Simulation summary

Compound, Space group, System, Theory, Remark, Result, experiment
Fe5Co, "Cmmm, orthorhombic", "(010) face, slab thickness = 17.9 Å", GGA-PBEsol, -, work function 5.0 eV, -
rocksalt PbS, -, "(001) face, slab thickness = 12.1 Å", GGA-PBE, -, surface energy 0.1 J/m², -
ordered Al1.5Ga0.5O3, "Cm, monoclinic", "neutral V_O defect (site 5 of 6), 40-site supercell", GGA-PBE, -, calculated widest gap near the Fermi level 2.329 eV; calculated gap between filled and empty levels 2.329 eV, "Al1.5Ga0.5O3 (alloy, R-3c): band gap = 7.88 eV (film, XPS energy-loss onset)"
KYS2, "R-3m, rhombohedral", "(11-20) face, slab thickness = 10.1 Å", GGA-PBEsol, doubtful: it includes the strain energy of another functional's geometry, surface energy 0.8 J/m², -
CoNi2Si6, "P-3m1, trigonal", -, GGA-PBE, -, formation energy -0.4 eV per atom, -
InAl3O6, R3, -, revPBE, -, mean electronic relative permittivity 3.678, -
Mo3ReS8, "Pmm2, orthorhombic", "neutral V_S defect (site 4 of 4), 24-atom cell, μ_i = μ_i(pure element)", rev-vdW-DF2, -, formation energy 1.9 eV, -
B2AsSb, R3m, "(11-20) surface, 3.6 Å film", GGA-PBE, -, ionization potential 5.1 eV, -
IrRh2, "P-3m1, trigonal", "Ag_Ir defect, -1.6% biaxial strain in the (0001) plane (cubic {111}), 25% Ag substitution", GGA-PBE, -, density of states within about 0.4 eV of the Fermi level 1.353 states/eV per atom, -
Ni6AsP2, "P-6, hexagonal", -, r²SCAN, -, calculated band gap 0.0 eV, -
TiVGe4, "F222, orthorhombic", "(110) face, slab thickness = 4.2 Å", r²SCAN, doubtful: it includes the strain energy of another functional's geometry, surface energy 1.0 J/m², -
ScGa3Al2N6, "Cm, monoclinic", -, r²SCAN, -, lattice constant a 11.70 Å; lattice constant b 3.212 Å; lattice constant c 7.620 Å; β of the conventional cell 104.2 °, -
ordered In0.25Ga0.75Se, -, "Hg_In defect in a sheet, 1/4 substitution", GGA-PBE, -, calculated widest gap near the Fermi level 1.130 eV; calculated gap between filled and empty levels 0.000 eV, -
Ca3Ag3SbP2, "P-62m, hexagonal", -, r2SCAN+D3(BJ), -, volume 21 Å³ per atom, -
ordered Mo0.5W0.5FeGa2Ge2, "I-42m, tetragonal", -, r²SCAN, -, calculated band gap 0.0 eV, -
ordered In0.5Ga0.25Al0.25N, "I-4, tetragonal", -, GGA-PBE, -, lattice constant a 4.778 Å; lattice constant c 9.366 Å, -
LaCu2Sn2, "P4/nmm, tetragonal", "(100) face, slab thickness = 9.0 Å", DFT-LDA, -, calculated band gap 0.0 eV, -
La4N2S3, "Pnnm, orthorhombic", "(100) face, slab thickness = 6.8 Å", PET-OMAD-S (machine-learned potential), -, surface energy 0.5 J/m², -
antifluorite Mg2Ge, Fm-3m, "(111) surface, 14.7 Å film", r²SCAN, -, ionization potential 3.3 eV, -
Ga2AsCl, "Pmn21, orthorhombic", -, GGA-PBEsol, doubtful: the cell's symmetry or starting geometry may have kept it from a lower structure, volume 21 Å³ per atom, -
ZrVN2, "R-3m, rhombohedral", "(10-10) face, slab thickness = 4.5 Å", GGA-PBEsol, -, work function 3.9 eV, -
InGaAlN3, "P21, monoclinic", "(001) face, slab thickness = 9.8 Å", GGA-PBE, doubtful: it includes the strain energy of another functional's geometry, surface energy 2.0 J/m², -
NbRu2Al, "P4/mmm, tetragonal", "(110) face, slab thickness = 8.8 Å", GGA-PBE, doubtful, density of states within about 0.2 eV of the Fermi level 0.571 states/eV per atom, -
RhPt, "P4/mmm, tetragonal", "(110) face, slab thickness = 9.6 Å", revPBE, -, density of states within about 0.2 eV of the Fermi level 1.885 states/eV per atom, -